Within r2SCAN+SOC, InAl2P2N in P3m1 is found to have an orientationally averaged effective hole mass (harmonic average) of 0.324 m0.
Within r2SCAN+rVV10, KCoO₂ in P4/nmm, #129 (remark: not the ground state) is found to have a maximum site-projected spin moment of 2.802 Bohr magnetons.
orthorhombic copper germanide (-1.5% biaxial strain in the (001) plane) was studied in DFT-r2SCAN (remark: without LO-TO splitting), where its highest optical phonon frequency at Γ equals 254 cm^-1.
ZrV₂C₂ in R-3m, #166 (on the lattice of TaV2C2) was studied in SevenNet-0 (machine-learned potential) (remark: without LO-TO splitting), where its highest optical phonon frequency at Γ equals 580 cm^-1.
CsNaTe in P-6m2 was studied in DFT-PBEsol, where its orientationally averaged effective hole mass (harmonic average) equals 0.605 m0, its isotropic shear modulus μ (Hill approximation) equals 7.75 GPa, its modulus of elasticity (Hill average) equals 19.78 GPa, its elastic stiffness constant C11 equals 33.57 GPa and its elastic stiffness constant C12 equals 16.39 GPa.
Within DFT-PBEsol, Ag₃BiTe₄ in I4/mmm, #139 is found to have a frequency of the lowest Γ-point optical mode (negative values denote imaginary frequencies) of 21.62 cm^-1.
HgIn₄P₄Se in R3m, #160 was studied in WC, where its calculated band gap E_g equals 0.32 eV.
ilmenite-type MgSnO3 in R-3 was studied in RS-DDH, where its calculated min. direct gap equals 5.797 eV.
SnSi₅C₆ in P3m1, #156 (-1.6% biaxial strain in the (0001) plane) was studied in DFT-HSE06, where its calculated band gap E_g equals 1.38 eV.
Within DFT-HSE06, anti-Ruddlesden–Popper Ca4As2O in I4/mmm is found to have a calculated band gap E_g of 1.96 eV.
Within DFT-PBEsol, Sr₂YAgF₈ in I4/mmm, #139 (remark: doubtful) is found to have an orientationally averaged effective hole mass (harmonic average) of 6.531 m0.
CdZnO₂ in I-42d, #122 was studied in B1WC, where its cell volume per atom equals 13.7 Å^3/atom.
Ca2SbBr in R-3m (on the lattice of Sr2SbBr) was studied in DFT-r2SCAN, where its mean nearest-neighbor separation equals 3.263 Å and its avg. NN distance at the Ca site (6 neighbors) equals 3.348 Å.
Ag2ZnSnS3Se in Cm was studied in LAK, where its electron effective mass equals 0.16 m0.
AuCu₃ in R-3m, #166 was studied in DFT-HSE06, where its calculated band gap E_g equals 0.00 eV. Experimentally, AuCu3 (Fm-3m) has a band gap of 0 eV (a metal, no gap).
Within DFT-r2SCAN, chalcopyrite zinc tin arsenide (+0.5% biaxial strain in the (001) plane) is found to have a strain-induced change in total energy of 0.360 meV per atom and a mean in-plane stress σ_∥ (positive = tensile) of 0.461 GPa.
AuSb in P6₃/mmc, #194 was studied in DFT-r2SCAN, where its cell volume per atom equals 23.7 Å^3/atom.
FePt₂Ni in P4/mmm, #123 (-0.75% uniaxial strain along [001]) was studied in rev-vdW-DF2, where its total magnetic moment per atom equals 1.16 Bohr magnetons per atom.
Within rVV10, Ta₆Te₃S in Amm2, #38 (-3% uniaxial strain along [010], other dimensions held) is found to have a frequency of the lowest Γ-point optical mode (negative values denote imaginary frequencies) of 44.17 cm^-1.
Within DFT-r2SCAN, V₆AlGe in Pm-3, #200 is found to have a frequency of the lowest Γ-point optical mode (negative values denote imaginary frequencies) of 139.0 cm^-1.
NaGeP in P6₃mc, #186 was studied in DFT-HSE06, where its calculated band gap E_g equals 1.10 eV.
RhAlCl₆ in C2, #5 was studied in HSE06+D3 (remark: without LO-TO splitting), where its highest optical phonon frequency at Γ equals 391 cm^-1.
Within DFT-PBEsol, TiSnO4 in I-4m2 is found to have a cell volume per atom of 12.7 Å^3/atom.
L10 NiFe in P4/mmm, #123 was studied in DFT-PBEsol (remark: without LO-TO splitting), where its highest optical phonon frequency at Γ equals 301 cm^-1.
AlScIn₂N₄ in I4/mmm, #139 (at 8 GPa) was studied in r2SCAN+D3(BJ)-ATM+SOC, where its cell volume per atom equals 10.9 Å^3/atom.
Within DFT-r2SCAN, Ti₃VC₂Si₂ in P3m1, #156 is found to have a crystallographic density D_x of 4.599 g/cm³, a mean nearest-neighbor separation of 2.220 Å, a length of lattice vector a of 3.010 Å, a c lattice constant of 12.64 Å and an avg. NN distance at the Si site (12 neighbors) of 2.829 Å.
RbReCl6 in R-3 (-1% biaxial strain in the (10-10) plane) was studied in DFT-PBEsol, where its cell volume per atom equals 26.0 Å^3/atom.
zinc(II) oxide (ZnO) in P3m1, #156 (-1.2% biaxial strain in the (0001) plane) was studied in DFT-r2SCAN, where its cell volume per atom equals 11.6 Å^3/atom. As measured, unstrained ZnO (P63mc) has a volume of 11.90 Å³/atom (293 K, diffraction).
SrAl₂Sb₂ in R-3m, #166 was studied in PET-OMat-S (machine-learned potential), where its B_0 equals 42 GPa.
Sc2HfWO in P4/mmm was studied in DFT-PBEsol, where its average DOS within approximately ±0.2 eV of the Fermi level equals 0.582 states/eV per atom, its isotropic shear modulus μ (Hill approximation) equals 75.59 GPa, its modulus of elasticity (Hill average) equals 194.6 GPa, its elastic stiffness constant C11 equals 216.1 GPa, its elastic stiffness constant C12 equals 128.9 GPa and its elastic stiffness constant C13 equals 113.5 GPa.
Within PET-MAD-S 1.6 (machine-learned potential), α-Ti in P63/mmc (-2.4% biaxial strain in the (10-10) plane) is found to have a frequency of the lowest Γ-point optical mode (negative values denote imaginary frequencies) of 115.0 cm^-1.
LaAg₂GeSi in I4mm, #107 (+2.4% biaxial strain in the (001) plane) was studied in SevenNet-0 (machine-learned potential), where its frequency of the lowest Γ-point optical mode (negative values denote imaginary frequencies) equals 56.14 cm^-1.